DFT results

With PET-OMat-S (machine-learned potential), we obtain for trigonal Zn3Cd2CaO6 (P3m1, trigonal) (remark: without LO-TO splitting) a top zone-centre optical mode of 559 cm⁻¹.
With GGA-PBE, we obtain for face-centered cubic rhodium a DOS within ~0.2 eV of E_F of 1.383 states/eV per atom, a mean Fermi velocity ⟨v_F⟩ of 5.806 10⁵ m/s, a VRH shear modulus G of 148.2 GPa, an E_VRH of 371.9 GPa, a C11 of 401.6 GPa and a C12 of 178.1 GPa. Experimentally, it has a shear modulus of 147 GPa (fcc), a Young's modulus of 386 GPa (293 K, 99% purity), a C11 of 413 GPa (fcc, 300 K) and a C12 of 194 GPa (fcc, 300 K).
With GGA-PBE, we obtain for trigonal AlGaIn2N4 (P3m1, trigonal) (ordered P3m1 structure with 10% unlike-atom pairs) (remark: doubtful: it includes the strain energy of another functional's geometry) an E − E(P3m1 order, 20% unlike pairs) of 0.401 meV per atom.
Calculations on rhombohedral AlGa4N5 (R3m, rhombohedral) with GGA-PBEsol yield an orientationally averaged effective hole mass (harmonic average) of 0.442 m0.
Calculations on rhombohedral AlGaO3 (R32, rhombohedral) with HSE06@PBE yield a theoretical band gap of 5.8 eV. Experimentally, AlGaO3 (alloy, R-3c) has a band gap of 6.45 eV (film, XPS energy-loss onset).
With HSEsol, we obtain for cubic perovskite CaSnO3 (Pm-3m) a theoretical direct band gap of 4.492 eV.
With GGA-PBE, we obtain for hexagonal CuV3Ta2 (P63/mmc, hexagonal) a volume per atom of 15 Å³ per atom.
Calculations on cubic perovskite cesium tin bromide with DFT-LDA yield a bulk modulus B of 25 GPa.
Calculations on hexagonal AlGaSc2O6 (P-6m2, hexagonal) with DFT-LDA yield a volume per atom of 10 Å³ per atom.
With LAK, we obtain for orthorhombic Bi2Y (Cmce, orthorhombic) a DOS within ~0.4 eV of E_F of 0.359 states/eV per atom.
Calculations on orthorhombic VNbN2 (Pmm2, orthorhombic) with SevenNet-l3i5 (machine-learned potential) yield a volume per atom of 10 Å³ per atom.
With GGA-PBE, we obtain for a 2D form of CaH4MgO4 (at the lattice parameters of CaH4CdO4) a thickness between the outermost atoms of 4.025 Å and a mean distance between the magnesium site and the 6 closest atoms of 2.226 Å.
With DFT-LDA, we obtain for cubic Si7C (P-43m, cubic) (remark: doubtful: it includes the strain energy of another functional's geometry) a ΔE_f of 0.2 eV/atom.
Calculations on orthorhombic Cu2FeSnS4 (CFTS) (Fmm2, orthorhombic) ([010], [100] shear strain component = +3.38%) with r2SCAN meta-GGA yield a net magnetic moment μ of 0.0 μB/atom.
Calculations on cubic AlFeCo2 (Fm-3m, cubic) with GGA-PBEsol yield a mean Fermi velocity ⟨v_F⟩ of 5.891 10⁵ m/s, a maximum spin magnetic moment on a single atom of 2.683 μ_B, a directionally averaged bare plasma frequency of 5.319 eV and a directionally averaged resistivity–mean free path product of 12.29 10⁻¹⁶ Ω m². When CoFe0.5Al0.5 (Pm-3m) is measured, the ordered moment is 2.68 μB (film, 10 nm, for Fe, 300 K, XMCD sum rules).
Calculations on trigonal GaAuSe2 (P3m1, trigonal) with MACE-MPA-0 (machine-learned potential) yield a ΔE_f of -0.3 eV/atom.